Calculated properties

Zn$_6$Se$_5$Te in #156 by SevenNet-0 (machine-learned potential) → bulk modulus 54 GPa
InAlP$_2$ in #115 by GFN1-xTB (tight binding) → bulk modulus 70 GPa
CaMg$_2$Al$_2$ in #8 by PET-OMat-S (machine-learned potential) → bulk modulus 38 GPa
TaNbN in #156 by PET-OMAD-S (machine-learned potential) → bulk modulus 247 GPa
anti-NiAs-type NbN by r2SCAN meta-GGA → bulk modulus 335 GPa; vs experimental value: NbN (hexagonal epsilon-NbN, P63/mmc): bulk modulus 373.3 GPa (ceramic, 300 K, ultrasonic interferometry)
Mn2Ir3Pt3B2 in P4mm by MACE-MPA-0 (machine-learned potential) → bulk modulus 220 GPa
TiN in #225, with the lattice vectors of HfN by SevenNet-0 (machine-learned potential) → bulk modulus 101 GPa; vs experimental value: unstrained TiN (rock-salt, Fm-3m): bulk modulus 318 GPa
CdHg5Te6 in C2 by DFT-LDA → bulk modulus 35 GPa